| formula | symmetry | system | functional | remark | result | experimental value |
|---|---|---|---|---|---|---|
| HfGeZr2Se8 | P-42m | - | DFT (PBE) | - | heat of formation -0.88 eV/atom | - |
| tungsten molybdenum nitride (WMoN2) | P-3m1 | (0001)-plane biaxial strain: +1% | DFT (PBE) | - | a-axis length 2.886 angstrom; cell parameter along the c axis 5.715 angstrom; ρ_calc 12.40 g/cc; mean nearest-neighbour distance 2.191 angstrom; shortest center-to-vertex distance in the Mo coordination polyhedron 2.202 angstrom; longest Mo bond length in the first coordination shell 2.202 angstrom | - |
| intermetallic Ti2Ag | P63/mmc | - | r2SCAN meta-GGA | - | net magnetization 0.82 μB/atom | - |
| Pt6Ge2Si | P-6 | - | DFT (PBE) | doubtful: it includes the strain energy of another functional's geometry | heat of formation -0.42 eV/atom | - |
| zinc tin oxide (ZnSnO3) | R32 | (0001)-plane biaxial strain: -2.4% | DFT (PBE) | - | lattice strain perpendicular to the (0001) planes 2.044 % | - |
| sodium indium rhenium oxide (NaInRe2O8) | I-4 | - | SevenNet-l3i5 (machine-learned potential) | - | heat of formation -1.62 eV/atom | - |
| hafnium sulfide (HfS2) | - | sheet, uniaxial Δa/a0 = +1%, with a the shortest lattice vector | DFT (PBE) | - | EA 5.07 eV | - |
| CoMn | C2/m | - | DFT (PBE) | - | V/N 11.4 A^3/atom | - |
| vanadium tin sulfide (VSn2S6) | P-3m1 | -3% uniaxial deformation along [11-20], cell otherwise fixed | DFT-LDA | - | calculated energy gap 0.00 eV | - |
| intermetallic Cu3Co | Pmm2 | - | rSCAN | - | calculated energy gap 0.00 eV | - |
| barium palladium zinc arsenide (BaPdZnAs2) | C2/m | (001)-plane biaxial strain: +2.4% | revPBE | - | electronic density of states near the Fermi level (within about 0.2 eV) 0.477 states/eV per atom | - |
| SnGeO2 | P4/nmm | uniaxial strain ε = +3% along [110] | optB88-vdW | - | calculated energy gap 1.38 eV | - |
| B6AlSb7 | Cm | - | DFT (PBE) | doubtful: the gap is so narrow that the bands may be inverted | electron effective mass m* 0.35 m₀ | - |
| Cu2SSe | P3m1 | -1.5% uniaxial strain along [11-20] | DFT-LDA | - | electronic density of states near the Fermi level (within about 0.4 eV) 0.326 states/eV per atom | - |
| GeSi2N4 | P21/m | (010)-plane biaxial strain: +1% | GFN1-xTB (tight binding) | - | hole effective mass (harmonic mean over directions) 2.131 m₀; strain energy per atom 2.596 meV atom⁻¹; average in-plane stress (σxx + σyy)/2 (tensile > 0) 3.466 GPa | - |
| yttrium thallium telluride (YTlTe2) | I4/mcm | - | DFT (PBEsol) | - | V/N 32.3 A^3/atom | - |
| manganese selenide (MnSe) | P63/mmc | - | HSEsol | not the ground state | calculated energy gap 0.00 eV | MnSe (NaCl type, Fm-3m): band gap 2.5 eV |
| cubic perovskite BaRuO3 | - | at a pressure of 4 GPa | r2SCAN meta-GGA | doubtful | net magnetization 0.44 μB/atom | BaRuO3 (3C cubic perovskite, Pm-3m) at ambient pressure: saturation moment per atom 0.16 μB |
| potassium chloride (KCl) | - | - | revPBE | - | incompressibility 13 GPa | bulk modulus 18 GPa (298 K) |
| MgCd2SeTe2 | Cm | - | DFT (PBEsol) | without LO-TO splitting | highest Γ-point phonon frequency 278 cm⁻¹ | - |
| orthorhombic ZnSb | Pbca | +2% uniaxial strain along [100] | r2SCAN meta-GGA | without LO-TO splitting | highest Γ-point phonon frequency 197 cm⁻¹ | unstrained ZnSb (orthorhombic, Pbca): highest zone-centre phonon 195 cm⁻¹ (single crystal, infrared reflectivity) |
| ScB3N4 | Imm2 | - | PBE+D3(BJ) | - | ρ_calc 2.671 g/cc; mean nearest-neighbour distance 1.523 angstrom; a-axis length 2.661 angstrom; length of lattice vector b 12.29 angstrom; cell parameter along the c axis 5.074 angstrom; ⟨d⟩ from the Sc site to its 3 NNs 1.842 angstrom | - |
| anti-NiAs-type NbN | - | initialized in the P63/mmc phase | SevenNet-l3i5 (machine-learned potential) | - | heat of formation -1.07 eV/atom | NbN (phase not stated): formation enthalpy -59 kcal/mol (298 K) |
| orthorhombic YBa2Cu3O7 | - | (001)-plane biaxial strain: -1% | r2SCAN meta-GGA | - | V/N 13.1 A^3/atom | unstrained YBa2Cu3O7 (Pmmm): volume 13.24 Å³/atom (diffraction) |